{"compound": "cubic ordered PbZr0.5Hf0.5O3", "space_group": "Fm-3m", "system": "on the lattice of Pb2ZrTiO6", "method": "WC", "calculated direct band gap [eV]": 2.376}
{"compound": "monoclinic ordered Mg0.2Zn0.8O", "space_group": "C2/m", "system": "-0.5% biaxial strain in the (001) plane", "observed": "Mg0.2Zn0.8O (alloy, Fm-3m): smallest direct gap 4.73 eV (film, abstract says band gap)", "method": "r2SCAN0", "calculated direct band gap [eV]": 4.811}
{"compound": "monoclinic ordered Ga0.5Al1.5O3", "space_group": "Cm", "system": "+1.6% uniaxial strain along [001]", "observed": "Ga0.5Al1.5O3 (alloy, R-3c): band gap 7.88 eV (film, XPS energy-loss onset)", "method": "PW91", "calculated direct band gap [eV]": 3.715}
{"compound": "MoTe2", "system": "sheet, +2% biaxial strain in its plane", "method": "HSE06", "calculated direct band gap [eV]": 1.600}
{"compound": "CaSc2ZrO6", "space_group": "P21/c", "method": "HSE06", "calculated direct band gap [eV]": 4.914}
{"compound": "Zn2SeTe", "space_group": "R3m", "observed": "ZnSe0.5Te0.5 (alloy, F-43m): band gap 2.12 eV", "method": "HSE06@PBE", "calculated direct band gap [eV]": 1.414}
{"compound": "rhombohedral Rb3CuO2", "space_group": "R-3c", "system": "+2.25% shear strain between [0001] and [11-20]", "method": "PBE", "calculated direct band gap [eV]": 1.458}
{"compound": "rocksalt strontium telluride", "observed": "smallest direct gap 3.6 eV (optical spectroscopy)", "method": "PBEsol", "calculated direct band gap [eV]": 2.318}
{"compound": "tetragonal Cd2ZnSe3", "space_group": "I-4m2", "system": "+3% biaxial strain in the (001) plane, other dimensions held", "observed": "unstrained Cd2ZnSe3 (alloy, P63mc): band gap 1.99 eV (295 K, photoluminescence)", "method": "HSE06@PBE", "calculated direct band gap [eV]": 1.373}
{"compound": "tetragonal ordered Cs1.5Rb0.5PtCl6", "space_group": "P-4m2", "system": "+4.5% shear strain between [001] and [100]", "method": "HSE06", "calculated direct band gap [eV]": 3.420}
{"compound": "Sn3GeSi2N8", "space_group": "Pm", "system": "+2.4% biaxial strain in the (001) plane, other dimensions held", "method": "PBEsol", "calculated direct band gap [eV]": 0.998}
{"compound": "WMo2S4TeSe", "system": "sheet, +3% biaxial strain in its plane", "method": "PBE0@PBE", "calculated direct band gap [eV]": 2.516}